Within GFN1-xTB (tight binding), WNbS4 [P-6m2] (+1% (0001) biaxial strain) is found to have a volume per atom of 17.1 Å^3/atom.
ordered Zr0.75Hf0.25O2 [P4/mmm] (P = 6 GPa) was studied in PET-OMAD-S+D3(BJ) (machine-learned potential), where its volume per atom equals 10.4 Å^3/atom.
Within r2SCAN meta-GGA, Mn [Im-3m] (remark: not the ground state) is found to have a volume per atom of 10.8 Å^3/atom. In experiments on Mn (I-43m), the volume is 12.21 Å³/atom (298 K, diffraction).
Within DFT (PBEsol), LuAlP2 [P3m1] is found to have a volume per atom of 24.3 Å^3/atom.
Within GFN1-xTB (tight binding), Ga2AlP3 [P3m1] is found to have a volume per atom of 22.1 Å^3/atom.
Within DFT (PBE), La4InSnSi4 [P4/m] is found to have a volume per atom of 25.5 Å^3/atom.
In2GaAlS6 [R3] (R3-type order, 12% pairs of dissimilar atoms) was studied in PET-OMat-S (machine-learned potential), where its volume per atom equals 20.5 Å^3/atom.
CdSn2ZnO4 [Imm2] (P = 1.5 GPa) was studied in DFT-LDA, where its volume per atom equals 15.3 Å^3/atom.
Within PBE+D3(BJ), ordered Bi2S1.5Te1.5 [C2/m] (P = 3 GPa) is found to have a volume per atom of 28.3 Å^3/atom.
Within SevenNet-0+D3(BJ) (machine-learned potential), Cd2ZnTe3 [Imm2] is found to have a volume per atom of 32.4 Å^3/atom.
AgCuCl2 [P3m1] (-2.4% (0001) biaxial strain) was studied in PET-OMat-S (machine-learned potential), where its volume per atom equals 22.4 Å^3/atom.
Pb6C5Ge [P3m1] was studied in r2SCAN+rVV10, where its volume per atom equals 20.5 Å^3/atom.